DFT results

AuNaTe (Pnma, no. 62) / r²SCAN+rVV10 / mean atomic volume: 27.4 Å³ per atom [measured: AuNaTe (P63/mmc): volume = 25.54 Å³/atom (diffraction)]
MgLa2Si3O10 (P-1, no. 2) / HSE06 / calculated minimum direct band gap: 6.72 eV
KCaCeSbO6 (R3) / r²SCAN+rVV10 / ΔH_f: -2.68 eV per atom
La2C3 (C2/m, no. 12) / r²SCAN+rVV10 / crystallographic density D_x: 6.20 g/cm3 / cohesive energy E_c: 6.62 eV per atom / density of states at the Fermi energy: 0.438 per eV per atom [measured: La2C3 (I-43d): density = 6.08 g/cm³]
AgK2P (Cmcm, no. 63), temperature: 300 / Boltzmann equation in PET-MAD, on a structure that the potential relaxed and DFT didn't / wave-like tunneling fraction of κ_L at room temperature from the Boltzmann transport equation with a machine learning potential: 9 % / relative contribution of four-phonon processes to the scattering of heat-carrying modes at room temperature, from the Boltzmann transport equation with a machine-learned potential: 17 % / κ-weighted median phonon MFP (MLIP, BTE, 300 K): 8.9 nm
ScTlO2 (R-3m, no. 166) / HSE06 / calculated minimum direct band gap: 1.75 eV
RhRuLi4Si3 (P3m1, no. 156) / r2SCAN / mean atomic volume: 13.3 Å³ per atom
RbLi2AcF6 (R32), no spin / r2SCAN / mean atomic volume: 12.2 Å³ per atom
SrPtCd (Pnma) / r2SCAN / total solar absorptance of a smooth, flat surface: 44 % / −Re(ε)/Im(ε) at a wavelength of 633 nm: 0.18 / spectral reflectance at 633 nm: 52 % / daylight transmittance at a film thickness of 10 nm: 34 %
TlCs2SbBr6 (Fm-3m, no. 225), temperature: 300, doping: 18 / a relaxation time of 10 fs in r²SCAN with spin-orbit coupling / (S²σ)_max for electron doping (CRTA, τ = 10 fs, T = 300 K): 1.6 μW/(cm K²) / maximum p-type power factor at room temperature (τ = 10 fs): 1.4 μW/(cm K²)
Au2BaO4 (Cmmm, no. 65) / r2SCAN / crystallographic density D_x: 8.04 g/cm3 / E_compound − E_competing phases: 91 meV atom⁻¹ / cohesive energy E_c: 4.02 eV per atom
Cs2B12Br12 (R-3) / HSE06 / calculated bandgap energy: 3.90 eV
Sn3O4 (Pccn, no. 56) / r2SCAN / calculated Kane energy parameter of the lowest vertical band-to-band transition: 0.09 eV
Ir4Sr3Ge4 (I-43m, no. 217) / phonons alone in PBEsol, at 300 K / electron mean free path at room temperature: 3.5 nm
TiO5C4 (P4, no. 75) / r2SCAN / ε_inf: 4.37
BiSb2 (P-3m1) / r²SCAN+rVV10, from the optical spectrum / plasma frequency of the conduction electrons: 1.96 eV
BaAcPt2Sb2 (P-3m1) / r2SCAN / r2SCAN square-wire resistivity ρ (w = 8 nm, T = 300 K): 35.4 μΩ-cm
HCl (Cmc21) / r2SCAN / crystallographic density D_x: 1.51 g/cm3 / E_compound − E_competing phases: -530 meV atom⁻¹ [measured: density = 1.56 g/cm³ (solid, corrected to 0 K)]
Al4ZrC4 (P-3m1, no. 164) / r2SCAN / net magnetization: 0.00 μB/atom
VTlS3 (Cmc21, no. 36) / r²SCAN+rVV10 / net magnetization: 0.00 μB/atom
ScGeS3 (R-3, no. 148) / rev-vdW-DF2 / mean atomic volume: 21.7 Å³ per atom
Ta2H7SiAs3O18 (Pc, no. 7) / r2SCAN / crystallographic density D_x: 4.12 g/cm3 / E_compound − E_competing phases: 14 meV atom⁻¹ / cohesive energy E_c: 4.89 eV per atom
Cu3K3P2 (R-3m, no. 166) / r²SCAN+rVV10 / crystallographic density D_x: 3.40 g/cm3 / E_compound − E_competing phases: -40 meV atom⁻¹ / cohesive energy E_c: 3.18 eV per atom
CdBaLi4 (P-3m1, no. 164) / r2SCAN / ΔH_f: -0.09 eV per atom